Ca₂CPNIBr in Pm by HLE17 => theoretical direct gap Eg,dir 3.178 eV
Pt₃SnSe₈ in C2/m by r2SCAN+rVV10 => theoretical direct gap Eg,dir 0.686 eV
Ti4CuNi in P4/mmm by mBEEF (remark: doubtful: it includes the strain energy of another functional's geometry) => ΔEf -0.2 eV per atom
TaNb₂SiGe₅ in C2, +1.2% biaxial strain in the (001) plane by HSE03+SOC => theoretical VBM–CBM gap 0.0 eV
MgZnSe2 in Pmn21 by PBEsol => energy relative to the ordered Pmc21 structure 0.029 meV per atom
Rh₂V₅Ta in P4̄m2, +1% biaxial strain in the (001) plane by BEEF-vdW => cell volume per atom 15 A^3/atom
Ir₃Ta in R3̄m by rev-vdW-DF2 (remark: doubtful: it includes the strain energy of another functional's geometry) => ΔEf -0.7 eV per atom
RuGaF6 in R-3 by LDA => theoretical VBM–CBM gap 0.0 eV
Ni₃Pt₅ in Cmmm by MACE-MPA-0 (machine-learned potential) => Voigt–Reuss–Hill shear modulus 77.65 GPa, VRH Young's modulus 209.3 GPa, Poisson's ratio from the Hill-averaged bulk and shear moduli 0.348, isotropic aggregate VP 4.429 km s⁻¹, isotropic aggregate VS 2.138 km s⁻¹, ΘD (elastic) 296.4 K
rutile stannic oxide by LAK => cell volume per atom 12 A^3/atom [observed: volume = 11.92 Å³/atom (diffraction)]
CH3N3O2Se in P-1 by r2SCAN+D3(BJ) => theoretical direct gap Eg,dir 3.957 eV
Pd₂Pt₂Ba₂Sb₃ in I4̄m2 by r2SCAN => single-crystal elastic constant C33 134.7 GPa, single-crystal elastic constant C44 31.38 GPa, Poisson's ratio from the Hill-averaged bulk and shear moduli 0.334, isotropic aggregate VP 3.691 km s⁻¹, isotropic aggregate VS 1.844 km s⁻¹, ΘD (elastic) 208.9 K